Al (aluminium) (No. 225), (243) surface, non-reconstructed, misoriented from the (111) plane by RPBE on rescaled PBEsol geometries (remark: not checked against measurements) → work function 4.07 eV; vs lab value: Al (Fm-3m): work function 4.24 eV (298 K, contact potential difference)
TaSi2 (P6422), (11-21) surface, outer planes as cut: TaSi2/Si/TaSi/Si at depths of 0.0/0.3/0.4/1.8 Å by r²SCAN+rVV10//rev-vdW-DF2 (remark: not checked against measurements) → work function 4.37 eV; vs lab value: TaSi2 (P6222): work function 4.71 eV (298 K)
Rh2Si(101) surface (No. 62), outer planes as cut: Rh/Rh/Si/Si at depths of 0.0/0.2/0.5/1.5 Å, axes: 5.5 × 3.9 × 7.4 Å by optB88-vdW//rev-vdW-DF2 (remark: not checked against measurements) → work function 4.81 eV
TiSi (Pnma), (101) surface, outer planes as cut: TiSi/Ti/Ti/TiSi at depths of 0.0/1.0/1.4/2.4 Å, axes: 6.5 × 3.6 × 5.0 Å by rev-vdW-DF2 (remark: not checked against measurements) → work function 4.42 eV
MoSi2 (moly disilicide), (2 1 -1) face, C11b structure, unreconstructed, vicinal to (110), second lowest-energy edge termination in PBEsol at midway chemical potentials, whose least coordinated atom is Si with 5 neighbours, with 1 more Si atom per period than the crystal and its terraces would have by LDA on rescaled PBEsol geometries (remark: not checked against measurements) → work function 5.18 eV
Ru (P63/mmc), (3-1-20) surface, unreconstructed, terrace ending in a close pair of planes, vicinal to (10-10), second lowest-energy edge termination in PBEsol, whose least coordinated atom is Ru with 5 neighbours by r²SCAN+rVV10 on rescaled PBEsol geometries (remark: not checked against measurements; run without spin, though a magnetic state lies lower) → work function 4.36 eV; vs lab value: Ru (hcp, P63/mmc): work function 4.71 eV (298 K)
Ni2Si (dinickel silicide) (No. 62), (111) surface, outer planes as cut: Si/Si/Ni2/Si at depths of 0.0/0.2/0.4/0.6 Å, axes: 5.0 × 3.7 × 7.0 Å by RPBE//rev-vdW-DF2 (remark: not checked against measurements) → work function 4.60 eV; vs lab value: Ni2Si (Pnma): work function 4.9 eV
NbC (niobium(IV) carbide) (No. 225), (211) surface, 15.6 Å slab, relaxed in the 1×1 cell, a cut that shares one atomic plane's atoms between the two sides, with C outermost on one side and Nb on the other by r2SCAN meta-GGA (remark: may depend on the slab's thickness; r2SCAN probably overstates the clean faces' magnetism) → work function (on the side cut with C outermost) 4.81 eV, work function (on the side cut with Nb outermost) 3.94 eV
Co (cobalt metal) (No. 194), (0001) cleavage through a layer of interstitial H, 1 H per 4 primitive in-plane unit cells (planar density 4.78 × 10¹⁴ cm⁻²), electrically neutral cell, cleaved between layers initially 1.98 Å apart, H on the relaxed fracture surface by GGA-PBEsol → work function (of the face with H) 5.08 eV
W (Im-3m), (6 5 -1) surface, unreconstructed, vicinal to (110) by r²SCAN+rVV10 on rescaled PBEsol geometries (remark: not checked against measurements) → work function 4.80 eV
Cu (copper) (No. 225), (111) surface, assuming the surface does not reconstruct by r²SCAN+rVV10 on rescaled PBEsol geometries (remark: not checked against measurements) → work function 4.92 eV; vs lab value: work function 4.94 eV (single crystal, (111) face, clean surface)
IrAl(111) surface (No. 221), outer planes as cut: Al/Ir/Al/Ir at depths of 0.0/0.9/1.7/2.6 Å by RPBE//rev-vdW-DF2 (remark: not checked against measurements) → work function 4.51 eV
Ag (elemental silver) (No. 225), (775) surface, non-reconstructed, misoriented from the (111) plane by LDA on rescaled PBEsol geometries (remark: not checked against measurements) → work function 4.78 eV; vs lab value: Ag (Fm-3m): work function 4.52 eV
Rh(111) with 1/4 ML of substitutional Ti in the topmost layer by r²SCAN+rVV10 (remark: the slab's magnetism may be an artefact; the added element's arrangement is assumed) → work function 5.04 eV
ZrAl3 (zirconium trialuminide) (No. 139), (112) surface, outer planes as cut: AlZr/Al2/AlZr/Al2 at depths of 0.0/0.7/1.4/2.1 Å, axes: 4.0 × 4.0 × 17.3 Å by rev-vdW-DF2 (remark: not checked against measurements) → work function 4.29 eV; vs lab value: ZrAl3 (phase not stated): work function 3.31 eV (1400 K, approximate)
Mo (Im-3m), (701) surface, unreconstructed, vicinal to (100) by r²SCAN+rVV10 on rescaled PBEsol geometries (remark: not checked against measurements) → work function 3.92 eV; vs lab value: Mo (Im-3m): work function 4.6 eV (approximate value)
Ir(111) under 3% of biaxial compression by r²SCAN+rVV10 → work function 5.63 eV
IrSi (Pnma), (001) surface, outer planes as cut: Si/Ir/Ir/Si at depths of 0.0/0.9/1.4/2.3 Å, axes: 5.6 × 3.3 × 6.3 Å by r²SCAN+rVV10//rev-vdW-DF2 (remark: not checked against measurements) → work function 4.90 eV; vs lab value: IrSi (Pnma): work function 5.08 eV (photoemission in UHV)
Pd2Si (dipalladium silicide) (No. 189), (0001) surface, outer planes as cut: Pd3Si/Pd3Si2/Pd3Si/Pd3Si2 at depths of 0.0/1.7/3.5/5.2 Å by RPBE//rev-vdW-DF2 (remark: not checked against measurements) → work function 4.43 eV; vs lab value: Pd2Si (P-62m): work function 5.1 eV
VSi2 (P6222), (10-12) surface, outer planes as cut: Si2/Si/VSi/V at depths of 0.0/0.4/0.8/1.2 Å by r²SCAN+rVV10//rev-vdW-DF2 (remark: not checked against measurements) → work function 4.87 eV; vs lab value: VSi2 (P6222): work function 3.2 eV (298 K)
CuAl2 (copper dialuminide) (No. 140), (110) surface, outer planes as cut: Al2/Al/Cu2/Al at depths of 0.0/1.4/2.1/2.9 Å, axes: 6.0 × 6.0 × 4.9 Å by r²SCAN+rVV10//rev-vdW-DF2 (remark: not checked against measurements) → work function 4.48 eV
single-crystal gold with (111) surface orientation by GGA-PBEsol → work function 5.23 eV
HfSi (hafnium monosilicide) (No. 62), (201) surface, outer planes as cut: HfSi/Hf/Hf/HfSi at depths of 0.0/0.6/0.7/1.3 Å, axes: 6.9 × 3.8 × 5.2 Å by rev-vdW-DF2 (remark: not checked against measurements) → work function 4.22 eV
ScSi (Cmcm), (111) surface, outer planes as cut: Sc/Sc/Si/Si at depths of 0.0/0.6/0.7/2.5 Å, axes: 4.0 × 9.9 × 3.7 Å by optB88-vdW//rev-vdW-DF2 (remark: not checked against measurements) → work function 3.22 eV